- V$_{7}$(PO$_{4}$)$_{6}$ [P$\bar{1}$]: DFT (r2SCAN) atomic volume 11.1 A^3/atom
- Ta$_{6}$Mo$_{5}$Pt [Immm]: DFT (r2SCAN) atomic volume 16.6 A^3/atom
- Pb$_{2}$Sb$_{2}$O$_{7}$ [Ima2]: DFT (r2SCAN) atomic volume 14.1 A^3/atom [measured: volume = 13.93 Å³/atom (diffraction)]
- Y$_{2}$NiGaSi$_{5}$ [Amm2]: DFT (r2SCAN) atomic volume 18.0 A^3/atom
- HfGeTe4 [Cmc21]: vdW-DF3-opt2 atomic volume 29.1 A^3/atom [measured: volume = 29.03 Å³/atom (290 K, diffraction)]
- Mg$_{4}$Te$_{3}$S [P$\bar{4}$3m]: r²SCAN+rVV10 atomic volume 30.3 A^3/atom
- CaSi$_{2}$O$_{5}$ [Pbam]: hybrid DFT (HSE06) atomic volume 9.5 A^3/atom [measured: CaSi2O5 (C2/c): volume = 10.00 Å³/atom (diffraction)]
- Ni2MnAl [Fm-3m]: DFT (r2SCAN) atomic volume 12.0 A^3/atom
- AuSbF$_{6}$ [P$\bar{1}$]: PBE0 atomic volume 20.8 A^3/atom
- MgHfO$_{3}$ [R3c]: r²SCAN+rVV10 atomic volume 11.3 A^3/atom
- Ti$_{2}$Sn$_{3}$O$_{10}$ [Cmm2]: r²SCAN+rVV10 atomic volume 11.3 A^3/atom
- Cu$_{2}$BeGeSe$_{4}$ [I$\bar{4}$]: hybrid DFT (HSE06) atomic volume 20.4 A^3/atom